| Formula | Symmetry | Case | experimental value | Theory | Remark | Result |
|---|---|---|---|---|---|---|
| aluminum nitride (AlN) | - | sheet | - | LDA (VWN) | - | computed band gap 2.97 eV |
| titanium aluminide (TiAl) | Pmmm | (110) slab, film thickness 7.1 Å | - | AM05 | - | work function 3.88 eV |
| ZrSiC2 | P3m1 | Nb-on-Zr substitution (site 1 of 3), dopant: Nb, 16.7% | - | DFT (PBEsol) | doubtful: the moment doesn't fit the electron count, so bands are partly filled on this k-mesh | net spin moment of the cell 0.594 μB; largest spin moment on one atom 0.194 μB |
| YScInN3 | Imm2 | Ti-on-Y substitution, on 1 of 5 sublattice sites | - | DFT (PBEsol) | - | lattice constant a 3.280 Å; lattice constant b 4.630 Å; lattice constant c 9.774 Å; mean distance from the doped site to its 6 nearest neighbours 2.186 Å; change in volume per atom -2.678 % |
| TaNbN | Cm | neutral N vacancy defect (site 2 of 2), 27-atom supercell, referenced to the pure elements | - | MS2 | doubtful: it includes the strain energy of another functional's geometry | defect formation energy 3.55 eV |
| Co | - | (001) film, about 12 Å thick | - | DFT (PBE) | - | work function 4.64 eV |
| Cd2HgS2Se | P3m1 | (11-20) slab, film thickness 8.5 Å | - | HSE06@PBE | - | electron affinity 4.42 eV |
| SnSe2 | - | sheet | - | DFT (PBEsol) | - | electron affinity 5.24 eV |
| AgAuPdSn | Pmn21 | (100) surface, 9.4 Å film | - | rSCAN | - | density of states within about 0.2 eV of the Fermi level 0.391 states/eV per atom |
| Mg4GaBi | R-3m | Zn substituting for Mg (10-fold site), 1 in 16 | - | DFT (PBEsol) | - | substitution energy 0.37 eV |
| InAlN2 | Pna21 | (100) surface, 5.7 Å film | Al0.5In0.5N (alloy, wurtzite, P63mc): optical gap = 2.56 eV (film, sputtered on sapphire, degenerate n-type 10^20-10^21 cm-3, Burstein-Moss shifted) | DFT (LDA) | - | computed smallest direct gap 1.590 eV |
| lonsdaleite (C) | P63/mmc | - | C (diamond, Fd-3m): smallest direct gap = 7.3 eV (Γ25'v to Γ15c) | PBE0@PBE | - | computed smallest direct gap 6.964 eV |
| Hf6C5 | C2/m | neutral Hf vacancy defect (site 2 of 2), 33-site supercell | - | DFT (PBEsol) | - | density of states within about 0.4 eV of the Fermi level 0.293 states/eV per atom |
| HfWC | P3m1 | (11-20) slab, film thickness 6.2 Å | - | DFT (PBE) | - | surface energy 2.96 J/m2 |
| MgCdZn3S5 | R3m | - | - | DFT (PBEsol) | - | lattice constant a 3.885 Å; lattice constant c 48.08 Å; density 3.910 g/cm³; mean distance to the nearest neighbour 2.351 Å; shortest distance between two atoms 2.310 Å |
| barium titanate (BaTiO3) | C2221 | neutral O vacancy defect (site 5 of 5), 30-site supercell | - | DFT (PBE) | - | mean outward shift of the defect site's first shell of neighbours 0.115 Å; largest shift of a host atom 0.257 Å |
| tantalum ditelluride (TaTe2) | P63mc | sheet, N = 4 layers | - | DFT (LDA) | - | density of states within about 0.2 eV of the Fermi level 0.849 states/eV per atom |
| cubic aluminum phosphide | - | (110) slab, film thickness 3.9 Å | - | DFT (PBE) | - | mean distance to the nearest neighbour 2.303 Å; distance between the film's outermost nuclei 2.305 Å; shortest distance between two atoms 2.303 Å |
| ordered AlP0.75As0.25 | R3m | (11-20) slab, film thickness 5.9 Å | - | DFT (PBE) | - | mean distance to the nearest neighbour 2.367 Å; distance between the film's outermost nuclei 4.551 Å; shortest distance between two atoms 2.332 Å |
| 1T-hafnium diselenide | - | sheet, N = 4 layers | - | DFT (LDA) | doubtful: the gap is so narrow that the bands may be inverted | mean electron mass 0.31 m_e |
| ordered Ge0.5Si0.5P | Cm | (010) slab, film thickness 3.5 Å | - | DFT (PBEsol) | - | ionization energy 5.04 eV |
| T2-MgAl2C2 | - | Sn-on-Al substitution, on 1 of 12 sublattice sites | - | PBE0 | - | computed gap between filled and empty levels 0.000 eV; net spin moment of the cell 1 μB; largest spin moment on one atom 0.111 μB |
| Sb2Se2Te | R-3m | As-on-Te substitution, on 1 of 7 sublattice sites | - | PET-OMat-S+D3(BJ) (machine-learned potential) | - | substitution energy 0.68 eV |
| YRu2Si2 | I4/mmm | Hf-on-Y substitution, on 1 of 5 sublattice sites | - | DFT (PBEsol) | - | density of states within about 0.4 eV of the Fermi level 0.469 states/eV per atom |
| InAlCO | P3m1 | (11-20) slab, film thickness 8.5 Å | - | PBE+D3(BJ) | - | density of states within about 0.2 eV of the Fermi level 0.150 states/eV per atom |
| ordered Ge0.5Si0.5O2 | P-421m | neutral Si vacancy defect, 24-atom supercell, referenced to the pure elements | - | PW91 | doubtful: it includes the strain energy of another functional's geometry | defect formation energy 13.38 eV |
| GdPt3 | Pm-3m | - | volume = 17.12 Å³/atom (diffraction) | DFT (r2SCAN) | - | volume 17.5 Å³/atom |
| TiSe | Pnma | (001) surface, 15.7 Å film | - | DFT (PBE) | - | work function 3.91 eV |
| vanadium disilicide (VSi2) | Fddd | - | VSi2 (P6222): band gap = 0 eV (a metal, no gap) | DFT (LDA) | - | computed band gap 0.00 eV |
| Hf2S | P63/mmc | (10-10) surface, 8.8 Å film | - | vdW-DF-cx | - | density of states within about 0.2 eV of the Fermi level 0.888 states/eV per atom |
| ordered InP0.5As0.5 | R3m | (11-20) slab, film thickness 10.7 Å | - | DFT (PBE) | - | electron affinity 4.21 eV |
| defect chalcopyrite zinc indium selenide | - | - | - | DFT (r2SCAN) | - | bulk modulus 35 GPa |